First-principles data

We ran GGA-PBEsol on SnSiO3 (R-3) and found that its Debye characteristic temperature from elastic data is 395.9 K.
When C54 TiSi2 is calculated with WC, the electronic density of states near the Fermi level (within about 0.2 eV) is 0.368 states/eV per atom.
When wurtzite ZnS (P63mc) (started as wurtzite) is calculated with HSE06@PBE, the computed energy band gap is 3.47 eV. When it is measured, the band gap is 3.91 eV (2H, 2 K, gap at Gamma).
We ran PET-MAD-S 1.6 (machine-learned potential) on Zn2STe (R3m) (-0.5% uniaxial strain along [0001]) and found that its mean atomic volume is 23.9 Å³/atom.
When fluorite-type PtAl2 (on the lattice of PtGa2) is calculated with GGA-PBEsol, the room-temperature resistivity is 6.9 μΩ-cm.
We ran r²SCAN on Hf2CuAl (P4/mmm) (on the lattice of Ti2CuAl) and found that its compression modulus is 213 GPa.
We ran DFT-LDA on Ge2STe (R3m) and found that its computed energy band gap is 0.51 eV.
We ran GGA-PBEsol on ZnSiN2 (P3m1) (at 1.5 GPa) and found that its lowest optical-branch frequency at the BZ center (negative for an imaginary mode) is 161.3 1/cm, its average κ_L at 300 K is 66.65 W/(m·K), its lattice thermal conductivity κ_⊥ (normal to c) at 300 K is 73.36 W/(m·K), its c-axis lattice thermal conductivity at 300 K is 53.24 W/(m·K) and its orientation-averaged phonon thermal conductivity at 300 K for isotopically pure material is 77.64 W/(m·K).
When NaZnSb (P4/nmm) (+2% biaxial strain in the (001) plane) is calculated with GGA-PBE, the electronic density of states near the Fermi level (within about 0.2 eV) is 0.130 states/eV per atom.
We ran r²SCAN on Li8Se3S (Pm-3m) and found that its enthalpy of formation is -1.44 eV atom⁻¹.
We ran r²SCAN on LuAuGe (P63mc) and found that its computed energy band gap is 0.00 eV.
We ran GW (G₀W₀@PBE) on ScAlN2 (P4/mmm) (+3.6% uniaxial strain along [110]) and found that its computed energy band gap is 1.76 eV.
When TiCuCoAl (P4mm) is calculated with PET-OMat-S (machine-learned potential), the C44 is 85.25 GPa, the VRH Poisson's ratio is 0.315, the v_L (polycrystal) is 5.863 km/s, the v_t (polycrystal) is 3.047 km/s and the Debye characteristic temperature from elastic data is 430.3 K.
When CsCaH3 (Pm-3m) is calculated with GGA-PBEsol, the mean atomic volume is 18.7 Å³/atom.
When half-Heusler ScAuSn is calculated with DFT-LDA, the mean atomic volume is 21.4 Å³/atom. As measured, it has a volume of 22.04 Å³/atom (diffraction).
We ran r²SCAN on VMoC (I-4m2) (remark: doubtful) and found that its intraband plasma frequency ω_p (E ∥ c) is 2.073 eV.